Computed values

## Fe3Al (I4/mmm), (100) surface, 4.0 Å film
r2SCAN results
magnetic moment: 1.88 μB per atom

## Sn₂FeCrCu₄S₈ (I4̄m2, tetragonal)
N12 results
magnetic moment: 0.46 μB per atom

## FeSeO4 (Pmn21), (100) surface, 11.9 Å film
EV93 results
remark: not the ground state
magnetic moment: 0.67 μB per atom

## IrTiSc, (001) film, about 8 Å thick (on the ordered crystal's own axes), with Y for the outermost Sc
HSEsol results
magnetic moment: 0.20 μB per atom

## gadolinium dicarbide (GdC₂) (I4/mmm, tetragonal)
PBEsol results
magnetic moment: 2.30 μB per atom

## In₂Ti₃ (R3̄m, rhombohedral), (101̄1)-oriented surface, 3.9 Å film
HISS results
magnetic moment: 0.82 μB per atom

## MnMgP (P4/nmm, tetragonal), (100)-oriented surface, 9.3 Å film
HSEsol results
magnetic moment: 1.27 μB per atom

## PdPt₄Co (P4/mmm, tetragonal), (110)-oriented surface, 7.7 Å film
WC results
magnetic moment: 0.51 μB per atom

## FeCo, (110) film, about 8 Å thick, with Pt for the outermost Fe
LDA results
magnetic moment: 1.60 μB per atom

## RuCoNi2 (R-3m), (11-20) surface, 5.1 Å film
r2SCAN results
magnetic moment: 1.09 μB per atom

## wolframite-type iron(II) molybdate (P2/c, monoclinic), (110)-oriented surface, 3.6 Å film
r2SCAN results
magnetic moment: 0.67 μB per atom

## CuMg₂As₂O₈ (P1̄, triclinic)
HLE16 results
magnetic moment: 0.08 μB per atom

## GdNi4Si (Cmmm)
HSE06 results
magnetic moment: 1.06 μB per atom
experiment: saturation moment per atom 1.2 μB (powder, 5 K, magnetisation in 50 kOe)

## PdCo₂Fe₂ (I4/mmm, tetragonal)
optB88-vdW results
magnetic moment: 1.77 μB per atom

## GaMnInF₆ (P312, trigonal), (112̄0)-oriented surface, 10.9 Å film
r2SCAN results
magnetic moment: 0.56 μB per atom

## Pd₂La₂Mg₃, (100) film, about 14 Å thick (on the ordered crystal's own axes), with Ce for the outermost La
PBEsol results
magnetic moment: 0.15 μB per atom

## ordered Co₂VSi₁.₅Ge₀.₅ (Amm2, orthorhombic)
HISS results
remark: doubtful: the cells may be in different spin or electronic states, so their differences needn't come from the stated change
magnetic moment: 0.79 μB per atom

## FeEuO₃ (Pnma, orthorhombic), (100)-oriented surface, 8.0 Å film
HISS results
remark: not the ground state; doubtful: the result may owe much to the strain of another method's geometry
magnetic moment: 1.93 μB per atom

## Sn₃FeCa (I4mm, tetragonal), (100)-oriented surface, 7.1 Å film
PBEsol results
remark: doubtful: the cells may differ in a second way, such as a distortion that only some of them made, so their differences needn't come from the stated change
magnetic moment: 0.40 μB per atom

## TiWHf₂O₈ (Imm2, orthorhombic), (010)-oriented surface, 10.1 Å film
HSE06 results
magnetic moment: 0.11 μB per atom

## Cu₂NiPd (R3̄m, rhombohedral)
HISS results
magnetic moment: 0.31 μB per atom

## Ni₆Pt₄CoFe₃ (Pm, monoclinic)
HSE06 results
magnetic moment: 1.29 μB per atom

## Co₂BaF₆ (P3̄1m, trigonal)
r2SCAN+rVV10 results
magnetic moment: 0.67 μB per atom

## OsPuB₄ (Cmmm, orthorhombic)
optPBE-vdW results
remark: not the ground state
magnetic moment: 0.75 μB per atom